At the r2SCAN level, chalcopyrite CdGeAs2 (I-42d) (+1.2% shear strain between [001] and [110]) (remark: without LO-TO splitting) shows an ω$_{max}$(Γ) of 263 cm-1. As measured, unstrained CdGeAs2 (I-42d) has a highest zone-centre phonon of 273.7 cm⁻¹ (room-temperature micro-Raman). According to SG4, V$_{10}$InGa (C2/m, monoclinic) has an E$_{form}$ of -0.04 eV/atom. According to r2SCAN, B5N4P (I-4) (+1.6% uniaxial strain along [001]) has a ⟨ε$_⊥$⟩ of -0.284 %. According to WC, InGa2AlO6 (R-3) (remark: doubtful: it includes the strain energy of another functional's geometry) has an E$_{form}$ of -2.18 eV/atom. At the PBEsol+D3(BJ) level, Al$_2$BP$_3$ (I$\bar{4}$m2, tetragonal) (shear strain of +6.75% between the [001] and [110] directions) shows a calculated direct band gap of 0.737 eV. At the SevenNet-l3i5 (machine-learned potential) level, CdScNaH6 (P-6) shows a lowest zone-centre optic mode frequency (negative when imaginary) of 39.84 cm-1. According to PBE0@PBE, vacancy-ordered double perovskite rubidium hexabromostannate (ε$_{biax}$ = +0.75% in the (001) plane) has a calculated direct band gap of 3.050 eV. At the r2SCAN level, MgScCuZn (F-43m) (remark: without LO-TO splitting) shows an ω$_{max}$(Γ) of 269 cm-1. At the HSE06 level, SrMg$_2$Sb$_2$O$_8$ (R$\bar{3}$, rhombohedral) shows an average electron effective mass of 0.39 m₀. At the PET-OMat-S (machine-learned potential) level, ScBrI$_2$ (P2$_1$/m, monoclinic) (remark: doubtful: it relaxed to a cell whose proportions differ from the given one's by over 8%) shows a volume per atom of 49.2 Å3/atom. According to optB86b-vdW, CaAu3Al2 (P6/mmm) (remark: doubtful) has a near-Fermi-level density of states (DOS, window half-width ≈ 0.4 eV) of 0.414 states/eV per atom. At the r2SCAN level, CaHgCl$_2$ (R$\bar{3}$m, rhombohedral) (shear strain of +3.38% between the [0001] and [11$\bar{2}$0] directions) shows a mean nearest-neighbor separation of 3.025 Å, a shortest Cl–neighbor distance in the first coordination shell of 2.738 Å and a maximum first-shell bond length around chlorine of 2.740 Å. According to r²SCAN+D3(BJ), In$_2$Al$_3$P$_4$As (Imm2, orthorhombic) has a mean clamped-ion dielectric constant of 8.377 and a direction-averaged n(0) of 2.894. At the HSE06 level, CuSbS (Pmn2$_1$, orthorhombic) shows a near-Fermi-level density of states (DOS, window half-width ≈ 0.2 eV) of 0.268 states/eV per atom, an isotropic shear modulus μ (Hill approximation) of 19.55 GPa, an aggregate Young's modulus Y (VRH) of 53.41 GPa, a VRH Poisson's ratio of 0.366, a longitudinal sound speed in the polycrystalline material of 3.902 km/s and a polycrystalline shear wave velocity of 1.792 km/s. At the r2SCAN level, Cu$_3$Si (tricopper silicide) (Pmmm, orthorhombic) shows a volume per atom of 11.8 Å3/atom. At the PBEsol level, LaZn$_2$Sb (P4/mmm, tetragonal) shows an elastic Debye temperature θ$_D$ of 256.1 K.